{"formula": "Al4Ni2CoRu", "sg": "R-3m, #166", "xc": "DFT (PBE)", "total magnetic moment per atom [Bohr magnetons per atom]": 0.2}
{"formula": "TiZr2HfO8", "sg": "Pm, #6", "case": "under biaxial strain of +3% in the (001) plane, other dimensions fixed", "xc": "DFT (PBEsol)", "directionally averaged hole effective mass (harmonic mean) [m0]": 2.857, "energy relative to the unstrained structure [meV/atom]": 27.33, "direction-averaged in-plane stress σ_ip (positive for tension) [GPa]": 7.173}
{"formula": "AgLiP2Se6", "sg": "C2, #5", "xc": "DFT (PBEsol)", "electron effective mass [m0]": 0.51}
{"formula": "AlSb", "sg": "Pa-3, #205", "xc": "DFT (PBEsol)", "volume per atom [Å³/atom]": 27, "experiment": "AlSb (F-43m): volume = 28.86 Å³/atom (diffraction)"}
{"formula": "AuSi2Sb2", "sg": "C2/c, #15", "xc": "DFT (PBEsol)", "formation energy from the elements [eV/atom]": 0.1}
{"formula": "VInCs4P4", "sg": "I222, #23", "xc": "MACE-MPA-0 (machine-learned potential)", "frequency of the lowest Γ-point optical mode (negative values denote imaginary frequencies) [cm^-1]": 39.98}
{"formula": "PbSnSeTe", "sg": "P4/mmm", "xc": "DFT-LDA", "volume per atom [Å³/atom]": 29}
{"formula": "ordered AlSe0.875S0.125", "sg": "Cm, #8", "case": "lattice parameters set to Ga8Se7S values", "xc": "PBE+D3(BJ)", "theoretical min. direct gap [eV]": 1.048}
{"formula": "CdCoF4", "sg": "Cmmm", "case": "spins alternating (110) planes", "xc": "DFT (PBEsol)", "total magnetic moment per atom [Bohr magnetons per atom]": 0.0}
{"formula": "InGaAsSb", "sg": "R3m", "case": "-2% biaxial strain in the (0001) plane", "xc": "DFT (PBE)", "N(E) within ~0.2 eV of E_F [states/eV per atom]": 0.135, "energy relative to the unstrained structure [meV/atom]": 6.986, "direction-averaged in-plane stress σ_ip (positive for tension) [GPa]": -1.851}
{"formula": "Pb2TiSnO6", "sg": "Amm2", "xc": "DFT (PBEsol)", "remark": "without LO-TO splitting", "highest Γ-point phonon frequency [cm^-1]": 770}
{"formula": "GaIn2P2As", "sg": "P-3m1, #164", "xc": "PET-MAD-S 1.6 (machine-learned potential)", "Voigt–Reuss–Hill shear modulus [GPa]": 17.39, "VRH Young's modulus [GPa]": 48.47, "C11 [GPa]": 93.25, "C12 [GPa]": 84.12, "C13 [GPa]": 51.48, "C33 [GPa]": 121.6}
{"formula": "Mo3TaSe8", "sg": "Imm2, #44", "case": "(010) in-plane biaxial strain of -1%", "xc": "GFN1-xTB (tight binding)", "volume per atom [Å³/atom]": 19}
{"formula": "ordered SnSe0.2Te0.8", "sg": "I4/mmm, #139", "xc": "r2SCAN meta-GGA", "calculated density [g/cm^3]": 6.268, "average nearest-neighbour interatomic distance [Å]": 3.106, "unit-cell parameter a [Å]": 4.463, "c-axis length [Å]": 31.47, "mean distance d_avg of the 6 nearest atoms from the Sn site [Å]": 3.154}
{"formula": "Ga6PAs5", "sg": "P3m1", "case": "+1.2% biaxial strain in the (10-10) plane", "xc": "DFT (PBEsol)", "volume per atom [Å³/atom]": 23}
{"formula": "Zr2CaBaO6", "sg": "Cmcm, #63", "xc": "r2SCAN meta-GGA", "electron effective mass [m0]": 0.66}